DFT results

Crystal & Symmetry & Case & Functional & Calculated Eg^dir [eV] & experiment \\
\hline
beta-arsenic(III) telluride & - & two-dimensional crystal, 3-layer stack & MVS & 0.663 & bulk As2Te3 (monoclinic, C2/m): band gap = 1.0 eV (0 K) \\
(10-10)-oriented In6N3PAs2 surface & P31m & 5.8 Å thick layer & DFT-HSE06 & 1.333 & - \\
pyrite-type zinc peroxide & - & - & DFT-HSE06 & 4.582 & - \\
CsKNa2Te2 & P-3m1 & - & HSE12 & 2.980 & - \\
Cs2ThI6 & - & (111) thin film, about 14 Å thick, orientation given in the ordered crystal's axes, with chlorine in place of the outermost iodine & HSE12 & 4.814 & - \\
CsThS2F & P21/m & - & HSEsol & 3.834 & - \\
(100)-oriented Pb5CdS6 surface & C2/m & 10.1 Å thick layer & DFT-HSE06 & 1.683 & - \\
(101)-oriented tetragonal lanthanum niobate surface & - & 14.6 Å thick layer & HSE12s & 5.609 & bulk LaNbO4 (monoclinic fergusonite, C2/c): band gap = 4.35 eV (powder, UV-vis diffuse reflectance) \\
BaTa2O6 & P-31m & (11-20) surface, 5.3 Å film & DFT-HSE06 & 5.927 & bulk BaTa2O6 (tetragonal, P4/mbm): band gap = 3.8 eV \\
(100)-oriented SrZnAsF surface & P4/nmm & 4.1 Å thick layer & DFT-HSE06 & 1.656 & - \\
Hf2S3Te & Pm & - & HISS+SOC & 0.852 & - \\
(100)-oriented CsAg3Se2 surface & C2/m & 15.2 Å thick layer & DFT-HSE06 & 0.987 & - \\